full-Heusler Pd2MnSb: calculated and measured properties

Net moment
- calculated, DFT (PBEsol): 1.064 μB/atom
- calculated, DFT (PBE): 1.081 μB/atom
- calculated, TPSS: 1.097 μB/atom
- calculated, MS2: 1.106 μB/atom
- calculated, rSCAN: 1.123 μB/atom
- calculated, PBE+D2: 1.067 μB/atom
- calculated, WC: 1.079 μB/atom
- calculated, LDA (VWN): 1.05 μB/atom
- calculated, PW91: 1.096 μB/atom
- calculated, DFT-LDA: 1.056 μB/atom
- calculated, r2SCAN meta-GGA: 1.115 μB/atom
- calculated, r2SCAN+rVV10: 1.12 μB/atom
- lab: 1.1 μB (saturation moment per atom, powder)

Volume
- calculated, DFT (PBEsol): 16.13 Å³/atom
- calculated, r2SCAN meta-GGA: 16.69 Å³/atom
- calculated, rSCAN: 16.66 Å³/atom
- calculated, SevenNet-l3i5 (machine-learned potential): 16.94 Å³/atom
- calculated, DFT (PBE): 16.94 Å³/atom
- calculated, PET-OMat-S (machine-learned potential): 16.9 Å³/atom
- calculated, MACE-MPA-0 (machine-learned potential): 16.99 Å³/atom
- calculated, SevenNet-0 (machine-learned potential): 17 Å³/atom
- lab: 16.57 Å³/atom (diffraction)
- lab: 16.48 Å³/atom (diffraction)

Lattice constant a
- calculated, DFT (PBEsol): 6.366 Å
- calculated, DFT (PBE): 6.472 Å
- lab: 6.42 Å (L2_1 Heusler)
- lab: 6.424 Å (polycrystal, X-ray diffraction)